At the DFT (r2SCAN) level, AgCd4P3 (space group I-4m2) shows a theoretical bandgap energy of 0.00 eV.
At the vdW-DF-cx level, Tl2SbF5 (space group I4mm) shows a formation enthalpy of -2.04 eV per atom.
According to DFT (r2SCAN), SrPd3In2 (space group P6mm) has a minimum eigenvalue of the electron-phonon resistivity tensor ρ_e-ph at 300 K of 3.85 micro-ohm cm, a ratio of the largest to the smallest principal resistivity of 7.99, a ρ_ph(77 K) from Ziman's formula with r2SCAN of 1.88 micro-ohm cm, a temperature coefficient of resistivity (TCR) due to electron-phonon scattering at 300 K, calculated with r2SCAN of 0.35 % per K, a Drude relaxation time at 300 K (r2SCAN) of 23.9 fs and a Drude plasma frequency calculated with r2SCAN of 4.71 eV.
According to DFT (r2SCAN), HfMoSb4 (space group Cm) has a theoretical bandgap energy of 0.00 eV.
At the PBE, averaged at 300 K level, beta-BaCu2S2 shows a ⟨m_h*⟩ of 1.744 m_e.
At the DFT (r2SCAN) level, shandite-type Ni3Sn2S2 (space group R-3m) shows a spin polarization of the current (negative for minority spin) of 0.0 %.
According to r2SCAN+rVV10, CH3Cl (space group Cmc21) has a volume per atom of 11.2 A^3/atom.
At the a calculation of effective masses (r2SCAN on HSE06's structure, without spin-orbit coupling) level, double perovskite Ba2YSbO6 (space group Fm-3m) shows a hole effective mass in the lightest direction of 2.18 m_e, a hole effective mass in the heaviest direction of 2.18 m_e, a splitting between the top two valence bands at the VBM of 0.00 eV, a smallest splitting between the lowest and next conduction bands near the conduction band minimum of 0.38 eV and a minimum energy spacing between the highest and second-highest valence bands near the band edge of 0.00 eV.
According to DFT (r2SCAN), NiPdGe (space group P-62m) has a volume per atom of 13.4 A^3/atom.
According to r2SCAN+D4, BiCl3 (bismuth trichloride) (space group Pnma) has an electron effective mass m* of 0.74 m_e.
According to optB86b-vdW, InGaBr2 (space group Pmma) has a volume per atom of 29.5 A^3/atom.
According to DFT (r2SCAN), Li3VO4 (space group Pmn21) has a high-frequency dielectric constant ε_∞ of 3.06, a frequency of the lowest-lying optic mode at the zone centre of 145 1/cm, a highest zone-centre vibrational frequency including the LO shift of 941 1/cm and an average polar-mode frequency ⟨ω⟩ of 449 1/cm.
According to hybrid DFT (HSE06), Tl2SiCl6 (space group Fm-3m) has a theoretical smallest direct gap of 4.35 eV.
At the DFT-PBEsol level, Zr2B2S (space group P63/mmc) shows an electrical resistivity at 300 K of 9.7 micro-ohm cm.
Experimentally, SnSe (Pnma) has an electronic permittivity of 18 (single crystal, along b, 295 K, far-infrared reflectance). According to DFT (r2SCAN), β-tin monoselenide (space group Cmcm) has a high-frequency dielectric constant ε_∞ of 21.98.
According to anisotropic Eliashberg theory in PBEsol, Ba4AgPbP (space group P4/mmm) has a T_c obtained by solving the anisotropic Eliashberg equations of 0.0 K.
At the hybrid DFT (HSE06) level, KSnBr3 (potassium tin tribromide) (space group R-3) shows a theoretical bandgap energy of 3.74 eV.
According to DFT (r2SCAN), LaCd2SbO6 (space group R3) has a ρ_calc of 7.15 g cm⁻³, a formation energy with respect to competing phases of 55 meV atom⁻¹ and an E_coh of 4.60 eV per atom.
According to DFT (r2SCAN), Ni4Ga5 (space group C2/m) has a formation enthalpy of -0.38 eV per atom.
At the DFT (r2SCAN) level, GeB2O5 (space group Pna21) shows a high-frequency dielectric constant ε_∞ of 2.44, a frequency of the lowest-lying optic mode at the zone centre of 62 1/cm and a highest zone-centre vibrational frequency including the LO shift of 1456 1/cm.
According to DFT (r2SCAN), TiCu2P (space group Cmcm) has an electrical resistivity at 300 K of 30.5 micro-ohm cm.
Experimentally, GaSe (R3m) has a band gap of 2.01 eV (295 K, photoluminescence peak). According to hybrid DFT (HSE06), 3R-gallium(II) selenide has a theoretical bandgap energy of 1.86 eV.
According to HSE06+D3, KInS2 (space group R-3m) has a formation enthalpy of -1.13 eV per atom.
Experimentally, PdTe (P63/mmc) has a formation enthalpy of -37.7 kJ/mol (kotulskite, 298.15 K). According to DFT-PBE, kotulskite (PdTe) (space group P63/mmc) has a formation enthalpy of -0.35 eV per atom.